When AlCuMn2 (No. 47) (+1.5% shear strain between [010] and [100]) is calculated with PBE+rVV10L, the DOS within ~0.2 eV of E_F is 0.793 states/eV per atom, the mean carrier speed at the Fermi energy is 3.183 10⁵ m/s, the spin polarisation near the Fermi level is -35.33 % and the max. atomic spin moment m_s is 2.640 μ_B.
When AlScO3 (No. 155) is calculated with PET-OMAD-S (machine-learned potential), the mean atomic volume is 10.0 A^3/atom. When AlScO3 (Pnma) is measured, the volume is 9.30 Å³/atom (293 K, diffraction).
When LiOH (No. 129) (+1% biaxial strain in the (001) plane) is calculated with r2SCAN+D3(BJ), the mean atomic volume is 8.3 A^3/atom. As measured, unstrained LiOH (P4/nmm) has a volume of 9.08 Å³/atom (diffraction).
We ran LDA (VWN) on 3R-WS2 and found that its calculated E_gap is 0.82 eV. In experiments on it, the optical gap is 2.07 eV (3R).
When Cr2ZnO4 (No. 227) is calculated with DFT-PBEsol (remark: not the ground state), the net magnetization is 0.86 Bohr magnetons per atom.
When BeCo (Pm-3m) is calculated with DFT-PBEsol, the mean atomic volume is 8.6 A^3/atom. Experiment gives it a volume of 8.85 Å³/atom (diffraction).
We ran r2SCAN+D3(BJ) on 1T-TiTe2 (No. 164) (-0.8% biaxial strain in the (0001) plane) and found that its DOS within ~0.2 eV of E_F is 0.421 states/eV per atom, its mean carrier speed at the Fermi energy is 4.171 10⁵ m/s, its E(ε) − E(0) is 1.100 meV per atom and its average in-plane stress (tensile positive) is -0.733 GPa.
When α-PbO2-type SnO2 is calculated with DFT-HSE06, the calculated E_gap is 3.03 eV. Experiment gives SnO2 (Pbcn) a band gap of 3.74 eV (film, optical transmission).
When ordered Mg0.5Zn0.5O (No. 166) (-1.5% biaxial strain in the (0001) plane) is calculated with DFT-PBE, the lowest optical phonon frequency at Γ (imaginary shown as negative) is 156.0 cm^-1.
When hexagonal LiO (No. 194) (-0.8% uniaxial strain along [11-20]) is calculated with DFT-PBEsol, the E(ε) − E(0) is 0.230 meV per atom and the uniaxial stress (+ tensile, − compressive) is -1.173 GPa.
When PtPdGeSi (No. 6) (at 5 GPa) is calculated with DFT-PBEsol, the N(E_F) is 0.249 states/eV per atom.
When ZrNbC (No. 156) is calculated with DFT-PBE, the mean atomic volume is 15.5 A^3/atom.
When SbGaS3 (No. 161) (at 0.5 GPa) is calculated with HSE06@PBE, the calculated E_gap is 1.21 eV.
When BiYLi2S4 (No. 12) is calculated with DFT-PBEsol, the mean atomic volume is 20.2 A^3/atom.
When AuSbS2 (No. 166) is calculated with DFT-PBEsol (remark: doubtful: it includes the strain energy of another functional's geometry), the formation energy from the elements is -0.04 eV per atom.
When FeNi2Ge (P4/mmm) is calculated with DFT-PBEsol (remark: not the ground state), the net magnetization is 0.59 Bohr magnetons per atom.
We ran PBEsol+D3(BJ) on ordered ZnS0.5Te0.5 (No. 115) (-3% biaxial strain in the (001) plane, other dimensions held) and found that its calculated E_gap is 0.79 eV. In experiments on unstrained ZnS0.5Te0.5 (alloy), the band gap is 2.36 eV.
When ordered In0.25Ga0.75Se0.75S0.25 (No. 156) (-0.8% biaxial strain in the (0001) plane) is calculated with PBE+D3(BJ), the mean atomic volume is 24.5 A^3/atom.
When NbScO4 (No. 65) is calculated with DFT-PBEsol, the mean atomic volume is 11.8 A^3/atom.
When ordered Ta0.75Nb0.25C (No. 12) (+1% uniaxial strain along [001]) is calculated with DFT-r2SCAN, the a-axis lattice constant is 10.47 angstrom, the lattice parameter b is 3.155 angstrom, the c is 5.533 angstrom, the mass density is 12.63 g/cm³, the mean nearest-neighbour (NN) spacing is 2.232 angstrom and the shortest center-to-vertex distance in the Nb coordination polyhedron is 2.252 angstrom.
When SnGe (P63mc) is calculated with DFT-PBE, the mean atomic volume is 30.0 A^3/atom.
We ran DFT-PBEsol on β-CrPO4 (Cmcm) (-1.5% biaxial strain in the (001) plane) (remark: not the ground state) and found that its m_h* (harmonic average over directions) is 2.284 m₀, its max. atomic spin moment m_s is 2.794 μ_B, its E(ε) − E(0) is 4.646 meV per atom and its average in-plane stress (tensile positive) is -4.526 GPa. Measurements on unstrained CrPO4 (β, CrVO4 type, Cmcm) find an ordered moment of 2.5 μB (for Cr, neutron diffraction).
When Co3Ru2Ta (No. 156) is calculated with DFT-PBEsol, the mass density is 12.25 g/cm³, the mean nearest-neighbour (NN) spacing is 2.502 angstrom, the a-axis lattice constant is 2.665 angstrom, the c is 12.34 angstrom and the mean Ta-site bond distance (CN = 12) is 2.705 angstrom.
We ran DFT-PBEsol on ordered Mg0.375Cd0.625 (No. 156) and found that its DOS within ~0.2 eV of E_F is 0.354 states/eV per atom.